DFT results

magnesium polonide (F-43m) by PET-MAD-S 1.6 (machine-learned potential) → cell volume per atom 37 A^3/atom
SrPdIn (C2/m) by DFT (r2SCAN) → cell volume per atom 26 A^3/atom
Au<sub>5</sub>Cu (P-3m1) by PET-MAD-S 1.6 (machine-learned potential) → cell volume per atom 17 A^3/atom
strontium orthosilicate (P2<sub>1</sub>/m) by DFT-PBEsol → cell volume per atom 15 A^3/atom
TlSbS<sub>3</sub> (Cmc2<sub>1</sub>) by PET-OMat-S+D3(BJ) (machine-learned potential) → cell volume per atom 24 A^3/atom
In2GaNSb2 (P3m1), +3% biaxial strain in the (11-20) plane by DFT (r2SCAN) → cell volume per atom 27 A^3/atom
barium triselenide (Cmcm) by PET-OMat-S+D3(BJ) (machine-learned potential) → cell volume per atom 33 A^3/atom [observed: BaSe3 (P-421m): volume = 28.15 Å³/atom (diffraction)]
calcium trisulfide (P-42<sub>1</sub>m) by r2SCAN+D3(BJ) → cell volume per atom 20 A^3/atom
Y<sub>2</sub>Cu<sub>6</sub>B (Fm-3m) by DFT (r2SCAN) → cell volume per atom 15 A^3/atom
LiNbSe<sub>3</sub> (R3c) by MS-B86bl → cell volume per atom 23 A^3/atom
WCuAl (Imma) by BEEF-vdW → cell volume per atom 14 A^3/atom
stannite Cu<sub>2</sub>ZnSiTe<sub>4</sub> by PET-OMat-S+D3(BJ) (machine-learned potential) → cell volume per atom 26 A^3/atom
SrCu<sub>2</sub>SiS<sub>4</sub> (I-42m), (001) biaxial strain, ε = +1.2% by DFT (r2SCAN) → cell volume per atom 20 A^3/atom
CB<sub>4</sub>Cl<sub>6</sub>O (R3m), P = 3 GPa by r2SCAN+D3(BJ)-ATM → cell volume per atom 18 A^3/atom [observed: CB4Cl6O (R3m) at ambient pressure: volume = 22.69 Å³/atom (292 K, diffraction)]
MgRh<sub>2</sub>NiC (P4/mmm), (110) biaxial strain, ε = -2.4% by HISS → cell volume per atom 12 A^3/atom
gallium niobate (I-4) by PBEsol+U → cell volume per atom 25 A^3/atom [observed: GaNbO4 (C2): volume = 12.59 Å³/atom (diffraction)]
MnPt<sub>7</sub> (Fm-3m) by DFT (r2SCAN) (remark: not the ground state) → cell volume per atom 15 A^3/atom
CsClF<sub>6</sub> (R-3m), uniaxially strained by -1% along [11-20] by DFT (LDA) → cell volume per atom 16 A^3/atom
cesium auride (P-6m2) by DFT (LDA) → cell volume per atom 40 A^3/atom [observed: CsAu (Pm-3m): volume = 38.60 Å³/atom (293 K, diffraction)]
Sc<sub>2</sub>RuSn (P4/mmm) by DFT (r2SCAN) → cell volume per atom 20 A^3/atom
SrGa<sub>2</sub>Si<sub>2</sub> (P-3m1) by DFT (r2SCAN) → cell volume per atom 22 A^3/atom
Sr2AuNi2 (Immm) by PET-OMat-S (machine-learned potential) → cell volume per atom 22 A^3/atom
Ca<sub>2</sub>La<sub>4</sub>Pb<sub>2</sub>ON (I4/mmm) by DFT (r2SCAN) → cell volume per atom 26 A^3/atom
LaRh2B2O (I4/mmm) by r2SCAN+SOC → cell volume per atom 13 A^3/atom